{"formula": "Ba2Ti2Nb3O9", "sg": "#123", "xc": "r²SCAN", "E_f [eV per atom]": -2.9}
{"formula": "Na2MgSi5O12", "sg": "#5", "xc": "the RPA on the volume (on PBEsol's orbitals)", "RPA equilibrium volume [A^3/atom]": 10.13, "experiment": "Na2MgSi5O12 (P2/c): volume = 10.20 Å³/atom (diffraction)"}